DFT results

LDA run on hexagonal WC (P-6m2), -3% biaxial strain in the (0001) plane finished: atomic volume = 9.7 Å³/atom; vs measured: unstrained WC (P-6m2): volume 10.38 Å³/atom (300 K, diffraction)
SevenNet-0 (machine-learned potential) run on NbP (I41md) finished: atomic volume = 16.2 Å³/atom
MACE-MPA-0 (machine-learned potential) run on In3NSb2 (I-4m2) finished: atomic volume = 27.8 Å³/atom
MACE-MPA-0 (machine-learned potential) run on KIn2CSb (P4mm), +1.5% biaxial strain in the (001) plane finished: atomic volume = 29.6 Å³/atom